HSE06 hybrid DFT gives ordered InSb0.5As0.5 [#115] a calculated minimum direct band gap of 0.14 eV and a calculated band gap with SOC of 0.00 eV. As measured, InSb0.5As0.5 (alloy, zinc blende, F-43m) has a band gap of 0.11 eV (film, 5 K, magneto-infrared transmission).
r²SCAN shifted to the HSE06 gap predicts that YPuS3 [Pnma] has a refractive index n (λ → ∞) of 2.86, an optical dielectric constant of 8.17, a real refractive index (589 nm) of 2.59, a long-wavelength Δn of 0.117, a 589 nm birefringence of 0.490 and an absorption threshold for vertical transitions at α = 1 μm⁻¹ of 1.23 eV.
r2SCAN meta-GGA gives Sc5Mg2Rh2Pt [P4/mbm] a Bader partial charge averaged over Sc sites of 1.40 e, a Bader partial charge averaged over Mg sites of 0.64 e, a Bader partial charge averaged over Rh sites of -2.88 e and a Bader partial charge averaged over Pt sites of -2.53 e.
r2SCAN meta-GGA predicts that Au13Ga2 [P-1] has an average QTAIM atomic volume of Au of 18.9 Å³ and an average QTAIM atomic volume of Ga of 12.0 Å³.
r2SCAN meta-GGA gives Sc2RhGa [#123] an absorption cross section per particle volume (C_abs/V) for a small sphere immersed in water, 400 to 700 nm of 17 μm²/μm³ and an absorption cross section per particle volume (C_abs/V) for a small sphere immersed in water, 700 to 1350 nm of 7.5 μm²/μm³.
r²SCAN+rVV10 predicts that hexaiododisilane (SiI3) [#148] has a smallest silicon–silicon separation d_min of 2.34 Å and a shortest Si–I distance of 2.44 Å.
r2SCAN meta-GGA gives Ca2TiSnSi2O10 [#2] a r2SCAN band gap before spin-orbit correction of 3.69 eV.
r2SCAN meta-GGA gives Zr3PdAl3Ge2 [#189] a magnitude of CQ(Pd) of 33.4 MHz, a position of the highest-frequency peak in the palladium NQR spectrum of 10.0 MHz, a Vzz(Al) of -1.58 ×10²¹ V/m², a (Vxx − Vyy)/Vzz at the Al site of 0.03, a magnitude of CQ(Al) of 5.59 MHz and a position of the highest-frequency peak in the aluminum NQR spectrum of 1.68 MHz.